Simulation summary

| crystal | space group | case | method | remark | result | measured |
|---|---|---|---|---|---|---|
| H2Al2SO3 | - | nanosheet | r2SCAN meta-GGA | - | computed widest gap near the Fermi level 2.145 eV; computed gap between filled and empty levels 2.145 eV | - |
| ordered Cd0.4Zn0.6S | #8 | Zn_i[0], simulation box of 30 atoms | HSE06@PBE | - | computed widest gap near the Fermi level 1.709 eV; computed gap between filled and empty levels 0.509 eV | - |
| YScTa2O8 | P2 | W substituting for Ta (site 1 of 2), 1 in 4 | HSE06 hybrid DFT | - | computed widest gap near the Fermi level 3.127 eV; computed gap between filled and empty levels 1.633 eV; net spin moment of the cell 1 μB; largest spin moment on one atom 0.848 μB | - |
| Al2PAs | R3m | under +1% of biaxial strain in the (0001) plane ({111} on the underlying cubic axes) | PBE+D3(BJ) | - | computed widest gap near the Fermi level 1.443 eV; computed gap between filled and empty levels 1.443 eV | - |
| Ba2SrTi3O9 | #25 | - | PBE0 | - | computed widest gap near the Fermi level 4.024 eV; computed gap between filled and empty levels 4.024 eV | - |
| Ge5Si3 | P3m1 | - | HSE06 hybrid DFT | - | computed widest gap near the Fermi level 0.982 eV; computed gap between filled and empty levels 0.982 eV | - |
| alpha-Si3N4 | #159 | S_N (site 4 of 4), on 1 of 16 sublattice sites | PBE+D3(BJ) | doubtful: the moment doesn't fit the electron count, so bands are partly filled on this k-mesh | computed widest gap near the Fermi level 4.022 eV; computed gap between filled and empty levels 0.000 eV | undoped Si3N4 (P31c): optical gap = 5.6 eV (powder, diffuse reflectance edge) |
| Al4N3P | #6 | V_Al[0] (site 3 of 4), +1.5% biaxial strain in the (001) plane of the ordered structure, 32-atom supercell | DFT (PBE) | doubtful: the moment doesn't fit the electron count, so bands are partly filled on this k-mesh | computed widest gap near the Fermi level 0.376 eV; computed gap between filled and empty levels 0.000 eV | - |